First-principles data

When CuInS2 (I-42d) is measured, the thermal conductivity is 3.7 W/(m K) (chalcopyrite). PET-OMat-S (machine-learned potential) gives chalcopyrite copper indium disulfide (space group I-42d, no. 122) an isotropic average of the lattice thermal conductivity tensor at 300 K of 7.344 W/m·K, a basal-plane (⊥ c) lattice thermal conductivity at T = 300 K of 7.240 W/m·K, a phonon thermal conductivity along the c-axis at 300 K of 7.553 W/m·K and a Tr(κL)/3 at 300 K with zero isotopic mass variance of 7.368 W/m·K.
r2SCAN gives Mg3CdO4 (space group Imm2) (remark: doubtful: two programs disagree under PBEsol) an isotropic average of the lattice thermal conductivity tensor at 300 K of 10.59 W/m·K and a Tr(κL)/3 at 300 K with zero isotopic mass variance of 10.82 W/m·K.
PET-OMat-S+D3(BJ) (machine-learned potential) predicts that ordered Ga0.5Al0.5P (space group C2/m, no. 12) has an isotropic average of the lattice thermal conductivity tensor at 300 K of 29.44 W/m·K and a Tr(κL)/3 at 300 K with zero isotopic mass variance of 30.17 W/m·K.
PET-MAD-S 1.6 (machine-learned potential) predicts that delafossite silver aluminium oxide (space group R-3m, no. 166) has an isotropic average of the lattice thermal conductivity tensor at 300 K of 43.49 W/m·K, a basal-plane (⊥ c) lattice thermal conductivity at T = 300 K of 45.86 W/m·K, a phonon thermal conductivity along the c-axis at 300 K of 38.76 W/m·K and a Tr(κL)/3 at 300 K with zero isotopic mass variance of 44.05 W/m·K.
Measurements on CdSe (P63mc) find a thermal conductivity of 6.2 W/(m K) (wurtzite, single crystal), a thermal conductivity of 6.2 W/(m K) (hexagonal, point group 6mm, single crystal, in the basal plane, 293 K) and a thermal conductivity of 6.9 W/(m K) (hexagonal, single crystal, along c). r2SCAN gives hexagonal cadmium(II) selenide an isotropic average of the lattice thermal conductivity tensor at 300 K of 8.212 W/m·K, a basal-plane (⊥ c) lattice thermal conductivity at T = 300 K of 8.089 W/m·K, a phonon thermal conductivity along the c-axis at 300 K of 8.459 W/m·K and a Tr(κL)/3 at 300 K with zero isotopic mass variance of 8.429 W/m·K.
PET-OMAD-S (machine-learned potential) gives InGa2Al3P6 (space group P-4m2, no. 115) (under an applied pressure of 0.5 GPa) an isotropic average of the lattice thermal conductivity tensor at 300 K of 26.81 W/m·K, a basal-plane (⊥ c) lattice thermal conductivity at T = 300 K of 31.21 W/m·K, a phonon thermal conductivity along the c-axis at 300 K of 18.01 W/m·K and a Tr(κL)/3 at 300 K with zero isotopic mass variance of 27.11 W/m·K.
r2SCAN predicts that LiScSe2 (space group R-3m) has an isotropic average of the lattice thermal conductivity tensor at 300 K of 3.390 W/m·K, a basal-plane (⊥ c) lattice thermal conductivity at T = 300 K of 4.358 W/m·K, a phonon thermal conductivity along the c-axis at 300 K of 1.455 W/m·K and a Tr(κL)/3 at 300 K with zero isotopic mass variance of 3.459 W/m·K.
r2SCAN gives dilithium peroxide (space group C2/m, no. 12) (uniaxial strain ε = -1.2% along [010]) an isotropic average of the lattice thermal conductivity tensor at 300 K of 11.30 W/m·K and a Tr(κL)/3 at 300 K with zero isotopic mass variance of 11.38 W/m·K.
PET-OMat-S (machine-learned potential) predicts that ordered ZnSe0.75Te0.25 (space group Pmm2, no. 25) has an isotropic average of the lattice thermal conductivity tensor at 300 K of 9.653 W/m·K and a Tr(κL)/3 at 300 K with zero isotopic mass variance of 9.998 W/m·K.
As measured, unstrained ZnSe (F-43m) has a thermal conductivity of 0.19 W/(cm K) (298 K). As measured, unstrained ZnSe (sphalerite, F-43m) has a thermal conductivity of 19 W/(m K). PET-MAD-S 1.6 (machine-learned potential) gives zinc-blende ZnSe (space group F-43m) (-3% uniaxial strain along [111]) an isotropic average of the lattice thermal conductivity tensor at 300 K of 22.89 W/m·K, a basal-plane (⊥ c) lattice thermal conductivity at T = 300 K of 22.45 W/m·K, a phonon thermal conductivity along the c-axis at 300 K of 23.76 W/m·K and a Tr(κL)/3 at 300 K with zero isotopic mass variance of 24.31 W/m·K.
PET-MAD-S 1.6 (machine-learned potential) gives ordered AlP0.5Sb0.5 (space group R3m, no. 160) (under an applied pressure of 1 GPa) an isotropic average of the lattice thermal conductivity tensor at 300 K of 22.03 W/m·K, a basal-plane (⊥ c) lattice thermal conductivity at T = 300 K of 27.36 W/m·K and a Tr(κL)/3 at 300 K with zero isotopic mass variance of 22.21 W/m·K.
PET-OMat-S (machine-learned potential) gives sodium metatantalate (space group R-3, no. 148) an isotropic average of the lattice thermal conductivity tensor at 300 K of 4.155 W/m·K, a basal-plane (⊥ c) lattice thermal conductivity at T = 300 K of 5.214 W/m·K, a phonon thermal conductivity along the c-axis at 300 K of 2.036 W/m·K and a Tr(κL)/3 at 300 K with zero isotopic mass variance of 4.156 W/m·K.
PET-OMat-S (machine-learned potential) predicts that cubic zinc dioxide has an isotropic average of the lattice thermal conductivity tensor at 300 K of 9.021 W/m·K and a Tr(κL)/3 at 300 K with zero isotopic mass variance of 9.164 W/m·K.
PBEsol predicts that InGaP2 (space group P-4m2) (3 + 3 superlattice) has an isotropic average of the lattice thermal conductivity tensor at 300 K of 27.40 W/m·K, a basal-plane (⊥ c) lattice thermal conductivity at T = 300 K of 30.72 W/m·K, a phonon thermal conductivity along the c-axis at 300 K of 20.76 W/m·K and a Tr(κL)/3 at 300 K with zero isotopic mass variance of 28.10 W/m·K.
PET-OMat-S+D3(BJ) (machine-learned potential) gives Al6As5Sb (space group P3m1) (-1.5% biaxial strain in the (0001) plane) an isotropic average of the lattice thermal conductivity tensor at 300 K of 22.89 W/m·K, a basal-plane (⊥ c) lattice thermal conductivity at T = 300 K of 27.16 W/m·K, a phonon thermal conductivity along the c-axis at 300 K of 14.36 W/m·K and a Tr(κL)/3 at 300 K with zero isotopic mass variance of 22.97 W/m·K.
Experiment gives ZrO2 (monoclinic, P21/c) a thermal conductivity of 7.1 W/(m K) (ceramic, 298 K, undoped). PET-OMAD-S (machine-learned potential) gives monoclinic ZrO2 (space group P21/c) (at 15 GPa) an isotropic average of the lattice thermal conductivity tensor at 300 K of 16.71 W/m·K and a Tr(κL)/3 at 300 K with zero isotopic mass variance of 16.97 W/m·K.
PET-MAD-S 1.6 (machine-learned potential) predicts that LuSeF (space group P63/mmc, no. 194) has an isotropic average of the lattice thermal conductivity tensor at 300 K of 3.999 W/m·K, a basal-plane (⊥ c) lattice thermal conductivity at T = 300 K of 4.025 W/m·K, a phonon thermal conductivity along the c-axis at 300 K of 3.947 W/m·K and a Tr(κL)/3 at 300 K with zero isotopic mass variance of 4.073 W/m·K.
r2SCAN gives Ca7MgSi4 (space group P-43m) an isotropic average of the lattice thermal conductivity tensor at 300 K of 3.223 W/m·K and a Tr(κL)/3 at 300 K with zero isotopic mass variance of 3.259 W/m·K.
Experiment gives unstrained CaMg2Sb2 (P-3m1) a thermal conductivity of 4.55 W/(m K) (polycrystal, 295 K, laser flash). PET-OMat-S (machine-learned potential) predicts that CaMg2Sb2 (space group P-3m1, no. 164) (uniaxial strain ε = +1% along [11-20]) has an isotropic average of the lattice thermal conductivity tensor at 300 K of 4.213 W/m·K, a basal-plane (⊥ c) lattice thermal conductivity at T = 300 K of 4.306 W/m·K, a phonon thermal conductivity along the c-axis at 300 K of 4.027 W/m·K and a Tr(κL)/3 at 300 K with zero isotopic mass variance of 4.254 W/m·K.
PET-OMAD-S (machine-learned potential) gives HfSnO4 (space group Cmmm, no. 65) ((001) plane strained biaxially by -1.5%) an isotropic average of the lattice thermal conductivity tensor at 300 K of 24.85 W/m·K and a Tr(κL)/3 at 300 K with zero isotopic mass variance of 25.23 W/m·K.
r2SCAN gives ordered Hf0.5Zr0.5O2 (space group P-4m2, no. 115) (superlattice with 1/1 periodicity) an isotropic average of the lattice thermal conductivity tensor at 300 K of 3.616 W/m·K, a phonon thermal conductivity along the c-axis at 300 K of 3.005 W/m·K and a Tr(κL)/3 at 300 K with zero isotopic mass variance of 3.621 W/m·K.
PET-MAD-S 1.6 (machine-learned potential) gives ordered GaP0.75Sb0.25 (space group P-43m, no. 215) an isotropic average of the lattice thermal conductivity tensor at 300 K of 34.76 W/m·K and a Tr(κL)/3 at 300 K with zero isotopic mass variance of 36.15 W/m·K.
r2SCAN gives LiAlS2 (space group R-3m) an isotropic average of the lattice thermal conductivity tensor at 300 K of 6.322 W/m·K, a basal-plane (⊥ c) lattice thermal conductivity at T = 300 K of 8.323 W/m·K, a phonon thermal conductivity along the c-axis at 300 K of 2.320 W/m·K and a Tr(κL)/3 at 300 K with zero isotopic mass variance of 6.377 W/m·K.
r2SCAN predicts that Mg2Cd2HgTe5 (space group R3m, no. 160) (remark: doubtful) has an isotropic average of the lattice thermal conductivity tensor at 300 K of 2.304 W/m·K, a phonon thermal conductivity along the c-axis at 300 K of 1.278 W/m·K and a Tr(κL)/3 at 300 K with zero isotopic mass variance of 2.347 W/m·K.
r2SCAN gives ordered Mg0.75Zn0.25O (space group Pmmm, no. 47) (under an applied pressure of 4 GPa) an isotropic average of the lattice thermal conductivity tensor at 300 K of 25.21 W/m·K and a Tr(κL)/3 at 300 K with zero isotopic mass variance of 26.33 W/m·K.
r2SCAN predicts that AgGa3P2Se2 (space group P-4m2, no. 115) (remark: doubtful) has an isotropic average of the lattice thermal conductivity tensor at 300 K of 2.301 W/m·K, a basal-plane (⊥ c) lattice thermal conductivity at T = 300 K of 2.994 W/m·K, a phonon thermal conductivity along the c-axis at 300 K of 0.916 W/m·K and a Tr(κL)/3 at 300 K with zero isotopic mass variance of 2.327 W/m·K.
In the lab, unstrained CuBiS2 (Pnma) shows a thermal conductivity of 0.5 W/(m K) (300 K). PET-OMat-S+D3(BJ) (machine-learned potential) predicts that CuBiS2 (space group Pnma) (-0.8% uniaxial strain along [001]) has an isotropic average of the lattice thermal conductivity tensor at 300 K of 2.810 W/m·K and a Tr(κL)/3 at 300 K with zero isotopic mass variance of 2.817 W/m·K.
r2SCAN gives ordered Mg0.5Zn0.5O (space group P-4m2, no. 115) ((001) plane strained biaxially by -2%) an isotropic average of the lattice thermal conductivity tensor at 300 K of 35.58 W/m·K, a basal-plane (⊥ c) lattice thermal conductivity at T = 300 K of 41.14 W/m·K, a phonon thermal conductivity along the c-axis at 300 K of 24.48 W/m·K and a Tr(κL)/3 at 300 K with zero isotopic mass variance of 38.15 W/m·K.
PET-OMat-S (machine-learned potential) gives zircon-type scandium orthovanadate an isotropic average of the lattice thermal conductivity tensor at 300 K of 2.869 W/m·K, a basal-plane (⊥ c) lattice thermal conductivity at T = 300 K of 2.848 W/m·K, a phonon thermal conductivity along the c-axis at 300 K of 2.912 W/m·K and a Tr(κL)/3 at 300 K with zero isotopic mass variance of 2.872 W/m·K.
PET-OMAD-S (machine-learned potential) predicts that GaBP2 (space group P-4m2, no. 115) (uniaxial strain ε = +0.5% along [001]) has an isotropic average of the lattice thermal conductivity tensor at 300 K of 79.98 W/m·K, a basal-plane (⊥ c) lattice thermal conductivity at T = 300 K of 91.17 W/m·K, a phonon thermal conductivity along the c-axis at 300 K of 57.62 W/m·K and a Tr(κL)/3 at 300 K with zero isotopic mass variance of 87.64 W/m·K.
PET-OMat-S (machine-learned potential) gives CGSe (space group P3m1, no. 156) (remark: metallic, and in good metals electrons carry most of the heat; the lattice part leaves out scattering by electrons, so may be too high) an isotropic average of the lattice thermal conductivity tensor at 300 K of 3.710 W/m·K, a basal-plane (⊥ c) lattice thermal conductivity at T = 300 K of 4.101 W/m·K, a phonon thermal conductivity along the c-axis at 300 K of 2.930 W/m·K and a Tr(κL)/3 at 300 K with zero isotopic mass variance of 3.739 W/m·K.
PET-OMAD-S (machine-learned potential) predicts that ordered AlP0.8Sb0.2 (space group R3m, no. 160) ((0001) plane strained biaxially by +1%) has an isotropic average of the lattice thermal conductivity tensor at 300 K of 25.24 W/m·K, a basal-plane (⊥ c) lattice thermal conductivity at T = 300 K of 32.60 W/m·K and a Tr(κL)/3 at 300 K with zero isotopic mass variance of 25.38 W/m·K.